Simulation summary

Experiment gives ZrN (Fm-3m) at ambient pressure a volume of 11.99 Å³/atom (diffraction). At the PBEsol level, rock-salt ZrN (Fm-3m) (at 16 GPa) shows a volume per atom of 11 Å^3/atom.
According to PBEsol, Ba4SeS3 (Pm-3m) has a volume per atom of 33 Å^3/atom.
At the PBEsol level, La4As3P (No. 221) shows a volume per atom of 28 Å^3/atom.
In the lab, unstrained CdTe (F-43m) shows a volume of 34.01 Å³/atom (diffraction). At the PBE level, zinc-blende CdTe (F-43m) (+1.5% biaxial strain in the (001) plane) shows a volume per atom of 37 Å^3/atom.
Experiment gives unstrained LiAlSi (F-43m) a volume of 17.38 Å³/atom (diffraction). At the r2SCAN level, LiAlSi (F-43m) (+2% biaxial strain in the (110) plane) shows a volume per atom of 18 Å^3/atom.
According to PBE, WGe (No. 187) has a volume per atom of 16 Å^3/atom.
Experimentally, unstrained NiAs (P63/mmc) has a volume of 14.07 Å³/atom (diffraction). At the PBEsol level, niccolite (NiAs) (-1.5% uniaxial strain along [0001]) shows a volume per atom of 14 Å^3/atom.
When BaS (Fm-3m) at ambient pressure is measured, the volume is 32.58 Å³/atom (diffraction). According to MACE-MPA-0 (machine-learned potential), rock-salt BaS (Fm-3m) (at 4 GPa) has a volume per atom of 31 Å^3/atom.
Experiment gives NbAs (I41md) a volume of 17.39 Å³/atom (diffraction). At the LDA level, NbAs (No. 109) shows a volume per atom of 17 Å^3/atom.
In experiments on CdAu (Pmma), the volume is 18.27 Å³/atom (diffraction). According to AM05, B19 CdAu (No. 51) has a volume per atom of 18 Å^3/atom.
At the PET-OMAD-S (machine-learned potential) level, TiHfC (No. 160) shows a volume per atom of 15 Å^3/atom.
At the MACE-MPA-0 (machine-learned potential) level, TiAl2Ru3 (P4/mmm) shows a volume per atom of 14 Å^3/atom.
In experiments on ZnO (P63mc) at ambient pressure, the volume is 11.80 Å³/atom (diffraction). At the Tersoff (force field) level, wurtzite ZnO (at 8 GPa) shows a volume per atom of 11 Å^3/atom.
When Pb (P63/mmc) is measured, the volume is 29.31 Å³/atom (diffraction). According to EAM (force field), hcp Pb (P63/mmc) has a volume per atom of 30 Å^3/atom.
In experiments on unstrained Mo2Zr (Fd-3m), the volume is 18.20 Å³/atom (diffraction). At the EAM (force field) level, C15 Mo2Zr (No. 227) (+1.2% biaxial strain in the (001) plane) shows a volume per atom of 18 Å^3/atom.
Experiment gives TiH2 (I4/mmm) at ambient pressure a volume of 7.25 Å³/atom (diffraction). According to CHGNet 0.3.0 (machine-learned potential), ε-TiH2 (at 7.5 GPa) (remark: doubtful: it relaxed to a cell whose proportions differ from the given one's by over 8%) has a volume per atom of 7 Å^3/atom.